First-principles data

Formula & Symmetry & Case & observed & Theory & Remark & Result \\
\hline
Ga$_{3}$AsSb$_{2}$ & I$\bar{4}$m2, tetragonal & (100) face, 4.2 Å film & - & PET-OMat-S+D3(BJ) (machine-learned potential) & - & surface energy γ 0.60 J/m^2 \\
Ga$_{5}$P$_{2}$As$_{3}$ & R3m, rhombohedral & (11$\bar{2}$0) face, 4.0 Å film & - & PBE+D3 & doubtful: it includes the strain energy of another functional's geometry & surface energy γ 0.68 J/m^2 \\
Cs$_{3}$La$_{3}$Si$_{2}$I$_{4}$ & Cc, monoclinic & substitutional Ca on the La site (site 1 of 3), 1 in 6 & - & DFT-PBE & - & computed maximum bandgap in the neighbourhood of the Fermi energy 0.566 eV; computed E$_{LUMO}$ − E$_{HOMO}$ 0.039 eV \\
CuBiSCl$_{2}$ & Cmcm, orthorhombic & - & a = 3.978, b = 12.763, c = 8.604 Å (orthorhombic Cmcm, precession-assisted 3D electron diffraction, on the paper's own axes) & PBE+D3(BJ) & - & unit cell dimension a 4.015 angstrom; unit-cell edge length b 12.50 angstrom; lattice parameter c 8.444 angstrom \\